## BiGa2In6 (C2/m)
PBEsol results
volume: 24.7 Å^3/atom

## IrMo3Zr2 (P6_3/mmc)
r²SCAN results
volume: 17.8 Å^3/atom

## ScAsO3 (R3m)
rSCAN results
volume: 14.4 Å^3/atom

## Co4Fe3 (Fmmm)
PBEsol results
volume: 10.8 Å^3/atom

## Ru3Nb2Y (P4/mmm)
PET-OMAD-S (machine-learned potential) results
volume: 16.8 Å^3/atom

## Al4GaPAs4 (Cm)
PET-OMAD-S (machine-learned potential) results
volume: 22.3 Å^3/atom

## SnGa2Co2 (P-3m1)
r²SCAN results
volume: 14.8 Å^3/atom

## ordered In0.5Al0.5Bi (I-42d)
PBEsol results
volume: 34.8 Å^3/atom

## Al3In2P4Sb (R3m)
PET-MAD-S 1.6 (machine-learned potential) results
volume: 24.3 Å^3/atom

## TaN (P-62m)
r²SCAN results
volume: 11.4 Å^3/atom
measured: volume = 11.34 Å³/atom (diffraction)

## ordered Ge0.4Si0.6C (Imm2)
LDA results
volume: 11.8 Å^3/atom

## ZrNbRuC (P-6m2)
MACE-MPA-0 (machine-learned potential) results
volume: 14.8 Å^3/atom

## CeY2In3 (P4/mmm)
PET-OMat-S (machine-learned potential) results
volume: 26.9 Å^3/atom

## HfPb5BaO8 (Immm)
SevenNet-0 (machine-learned potential) results
volume: 19.1 Å^3/atom

## Bi4S2SeTe3 (Imm2)
r²SCAN results
volume: 31.1 Å^3/atom

## CuGeNO (Pmc21)
PBEsol results
volume: 13.2 Å^3/atom

## Ni2CuFe3Pd (P1)
PBEsol results
volume: 11.6 Å^3/atom

## V4Li2Na2Se5S3 (Cm)
PBEsol results
volume: 16.5 Å^3/atom

## EuCo2Si2 (I4/mmm)
PBEsol results
volume: 14.8 Å^3/atom

## Ga2Y2ICl7 (P1)
rVV10 results
volume: 31.2 Å^3/atom

## Pb3ZnCa5 (P6_3/mcm)
PBEsol results
volume: 28.8 Å^3/atom

## Zn4Se2TeS (Pm)
Stillinger-Weber (force field) results
volume: 23.6 Å^3/atom

## LiNaPb2Br5Cl (P1)
r²SCAN results
volume: 30.6 Å^3/atom

## Ni6Co2FeMn (P2_1/m)
PBEsol results
volume: 10.7 Å^3/atom

## InAlGa2Se6 (Cm)
rev-vdW-DF2 results
volume: 24.6 Å^3/atom

## NiPdGe (P4/nmm)
PBEsol results
volume: 13.3 Å^3/atom

## strontium nickel molybdate (Sr2NiMoO6) (Fm-3m)
r2SCAN+rVV10 results
volume: 12.0 Å^3/atom
measured: Sr2NiMoO6 (I4/m): volume = 12.16 Å³/atom (diffraction)

## ordered Hg0.25Zn0.75S (Amm2)
Stillinger-Weber (force field) results
volume: 21.2 Å^3/atom

## wurtzite indium arsenide
PBEsol results
volume: 28.3 Å^3/atom
measured: InAs (F-43m): volume = 27.79 Å³/atom (diffraction)

## ordered Mg0.25Zn0.75O (C2/m)
r²SCAN results
volume: 12.4 Å^3/atom

## CdFrI3 (C2/m)
HSE06 results
volume: 52.0 Å^3/atom

## Al2Ni3Co3Nb4 (Pm)
HSE06 results
volume: 13.0 Å^3/atom